First-principles data

We ran HSE03 on a sheet of SnBiSbTe4 (space group R3m, rhombohedral) (2L) (remark: doubtful) and found that its ionization energy is 4.99 eV.

We ran PBE on ordered NaTa0.5Nb0.5O3 (space group Fm-3m, cubic) and found that its mean electronic relative permittivity is 5.663, its long-wavelength refractive index (mean over directions) is 2.380 and its birefringence (extraordinary less ordinary index) is 0.000.

When ordered Zn0.5Hg0.5S0.5Te0.375Se0.125 (space group P3m1, trigonal) is calculated with MACE-MPA-0 (machine-learned potential), the volume is 27.6 Å³ per atom.

In experiments on NiSi (Pnma), the work function is 4.82 eV. When the (100) surface plane of nickel monosilicide (NiSi) (space group Pmmn, orthorhombic) (7.4 Å slab) is calculated with PBEsol, the work function is 4.96 eV.

We ran PBEsol on the (010) HfTaNbC3 surface (space group Imm2, orthorhombic) (9.0 Å slab) and found that its surface energy is 1.75 J/m².

We ran MACE-MPA-0 (machine-learned potential) on ordered Sn0.5Si0.5O2 (space group Pmmm, orthorhombic) and found that its highest zone-centre vibration of the computed cell is 875.4 cm⁻¹.

We ran PBE on a (110) film of potassium chloride (KCl) (thickness ≈ 11 Å, Na substituted for the outermost K) and found that its electron affinity is 2.42 eV.

When a sheet of TiFeCl6 (space group R3, rhombohedral) (1L nanosheet) is calculated with MACE-MPA-0 (machine-learned potential) (remark: doubtful: it includes the strain energy of another functional's geometry), the formation energy is -1.34 eV per atom.

When a Pb-on-Cu substitution in NaCuSe (space group P4/nmm, tetragonal) (sublattice concentration 1/8) is calculated with PBEsol, the substitution energy is 1.73 eV.

When the (010) InSc2N3 surface (space group Immm, orthorhombic) (9.1 Å slab) is calculated with LDA, the ionization energy is 4.48 eV.

As measured, TiNI (Pmmn) has a volume of 20.68 Å³/atom (diffraction). When α-titanium nitride iodide is calculated with LDA, the volume is 20.0 Å³ per atom.

When ordered Mg0.75Zn0.25Ge0.5Si0.5N2 (space group P1, triclinic) is calculated with PET-OMat-S (machine-learned potential), the shear modulus (Hill average) is 97.73 GPa, the Young's modulus (Hill average) is 244.0 GPa, the highest zone-centre vibration of the computed cell is 879.1 cm⁻¹, the energy of mixing from Zn2GeSiN4 and Mg2GeSiN4 in the P21 structure is -2.433 meV/atom, the Poisson's ratio (Hill average) is 0.248 and the longitudinal speed of sound in a polycrystal is 8.411 km/s.

When a neutral C vacancy (site 3 of 3) in Si7C3 (space group Cm) (30-atom cell) is calculated with PBE, the mean outward shift of the defect site's first shell of neighbours is -0.243 Å and the largest shift of a host atom is 1.386 Å.

We ran PBEsol on a neutral Ge vacancy (site 2 of 2) in R8 germanium (32-site supercell, all Δμ = 0 relative to the elemental phases) and found that its formation energy is 1.31 eV.

When a neutral Si monovacancy (next to 1 Co, 1 Ir, 2 Ni and 6 Si) in IrCoNiSi6 (space group Imm2, orthorhombic) (supercell size: 36 atoms) is calculated with PBEsol, the density of states within about 0.4 eV of the Fermi level is 0.323 states/eV per atom.

When a Zr-on-Ti substitution (site 2 of 2) in MnFeTi2O6 (space group R3, rhombohedral) (sublattice concentration 1/8) is calculated with PBEsol (remark: not the ground state), the lattice constant a is 5.106 Å, the lattice constant c is 13.93 Å, the mean distance from the doped site to its 6 nearest neighbours is 2.092 Å and the change in volume per atom is 1.870 %.